- SrPtZn (Pnma), (201) surface: DFT (LDA) work function 3.28 eV
- Li5YS4 (C2/m): r2SCAN+rVV10 bulk modulus B 51 GPa
- hafnium germanate (I4₁/amd): r2SCAN+rVV10 shear modulus 96 GPa, elastic modulus 252 GPa
- Ce₃Rb₂O₆ (C2/m): DFT-r2SCAN bulk modulus B 61 GPa
- MoMn₃O₆ (R3̄): r2SCAN+U with independent particles and r2SCAN+U's gap high-frequency dielectric constant ε∞ in the independent-particle approximation 7.93, optical absorption coefficient α at 589 nm 24.89 per μm, photovoltaic efficiency limit for an absorber thickness of 30 nm 13.2 %
- (311) cubic niobium(III) nitride surface: DFT-r2SCAN (remark: perhaps lowered by a distortion) surface energy γ 1.77 J/m2
- CrVO3 (R3c): r2SCAN+U formation energy from the elements -2.44 eV per atom
- ZnHg₃S₄ (P4̄3m): r2SCAN+rVV10 average volume per atom 23.9 Å^3/atom
- Zr₄HfScGe₄ (P4/m): DFT-r2SCAN bulk modulus B 126 GPa
- BeB2C2 (Pmmn): Boltzmann equation in r2SCAN r2SCAN BTE coherent share of κ_lat at 300 K 0.49 %, lattice thermal conductivity anisotropy ratio κ_max/κ_min at 300 K (BTE, r2SCAN) 3.84, minimum over directions of the lattice thermal conductivity κl at 300 K from r2SCAN Boltzmann transport 42.74 W m⁻¹ K⁻¹, mean relative phonon linewidth at 300 K (BTE, r2SCAN) 0.43 %, average κL at 300 K (BTE, r2SCAN) 122.19 W m⁻¹ K⁻¹, r2SCAN orientationally averaged lattice thermal conductivity κ_lat for 20 nm grains at 300 K 21.54 W m⁻¹ K⁻¹
- BaIn2Al2 (I4/mmm), (112) surface: DFT-r2SCAN work function 3.69 eV
- W₂BaO₆ (C2/m): DFT-HSE06 magnetization M 0.00 Bohr magnetons per atom
- (001) ZnCu₂SiTeS₃ surface (Cm): DFT-r2SCAN (remark: may be polar) surface energy γ 0.94 J/m2
- Ti₂MgO₄ (Cmcm): r2SCAN+rVV10 a-axis plasma energy ħω_p 3.43 eV, ωp,b 2.43 eV, Drude plasma frequency for E ∥ c 1.01 eV, free-carrier plasma frequency along the direction where it is highest 3.43 eV
- Nd(C₄H₁₀O₄)Cl₃·6H₂O (P1̄): r2SCAN+D4 average volume per atom 9.4 Å^3/atom [measured: volume = 9.65 Å³/atom (293 K, diffraction)]
- InPd₇As₂ (I4/mmm): DFT-r2SCAN bulk modulus B 154 GPa
- corundum-type In2O3 (R-3c): DFT-r2SCAN r2SCAN-BTE κl ∥ a at 300 K 15.96 W m⁻¹ K⁻¹, r2SCAN lattice thermal conductivity κL in the b direction at 300 K from the phonon Boltzmann equation 15.96 W m⁻¹ K⁻¹, r2SCAN BTE lattice thermal conductivity along c at 300 K 16.05 W m⁻¹ K⁻¹, κ-weighted median phonon MFP (r2SCAN, BTE, 300 K) 112.1 nm, κL (avg., isotopically pure, 300 K, r2SCAN-BTE) 16.01 W m⁻¹ K⁻¹, τ_4ph⁻¹/τ_tot⁻¹ for heat-carrying modes (r2SCAN-BTE, T = 300 K) 4.3 % [measured: In2O3 (Ia-3): thermal conductivity = 13.1 W/(m K) (300 K); In2O3 (cubic, Ia-3): thermal conductivity = 13.09 W/(m K) (single crystal, 298 K)]
- CrScMgS₄ (Imma): DFT-r2SCAN average volume per atom 20.2 Å^3/atom
- pyrite-type GeN2 (Pa-3): DD-RSH-CAM with spin-orbit coupling calculated DD-RSH-CAM direct–fundamental gap difference Eg,dir − Eg 0.52 eV
- Fe₃Ca₈N₈ (C2/m): DFT-r2SCAN formation energy from the elements -0.92 eV per atom
- Bi₃AsTe₆ (Pm): r2SCAN+rVV10 formation energy from the elements -0.19 eV per atom
- GaGd₃O (Pnma): DFT-HSE06 calculated energy band gap 0.00 eV
- CuCa₄ (C2/m): DFT-r2SCAN r2SCAN resistivity of a square wire of width 8 nm at 300 K 26.9 uOhm cm
- Mo5SiB2 (I4/mcm), (211) surface: DFT-r2SCAN surface energy γ 2.96 J/m2